According to PBE, MgZn2O3 [Cmc21] (-3% biaxial strain in the (001) plane) has a longest Mg bond length in the first coordination shell of 1.981 Å and a lattice strain perpendicular to the (001) planes of 2.727 %.
At the PET-OMAD-S (machine-learned potential) level, Al2CS [R3m, No. 160] (uniaxial ε_[11-20] = +2%, ε⊥ = 0) (remark: without LO-TO splitting) shows a maximum zone-center phonon frequency (no LO-TO splitting) of 717 cm-1.
At the SevenNet-0 (machine-learned potential) level, Ge3SiO8 [R-3, No. 148] shows a formation energy from the elements of -1.64 eV/atom.
According to MS2, NbMoRu2 intermetallic [P4/mmm, No. 123] has a D(E) averaged from about 0.2 eV below to about 0.2 eV above EF of 1.073 states/eV per atom.
According to Stillinger-Weber (force field), a free-standing 2D crystal of MoSeTe (biaxially strained in plane by +3%) has a lowest Γ-point phonon frequency excluding acoustic modes (imaginary reported as negative) of 136.4 cm-1.
According to PBEsol, gallium indium arsenide (GaInAs2) [P3m1, No. 156] has a cell volume per atom of 25.5 Å³/atom.
At the HSE06@PBE level, Mo2Se3Te [P3m1] (-1% uniaxial strain along [11-20]) shows a calculated minimum direct energy gap of 1.739 eV. When Mo2Se3Te (alloy, P63/mmc) is measured, the optical gap is 1.42 eV (1 layer, photoluminescence peak).
At the WC level, fct iron platinum (under 10 GPa pressure) shows a calculated E_gap of 0.00 eV.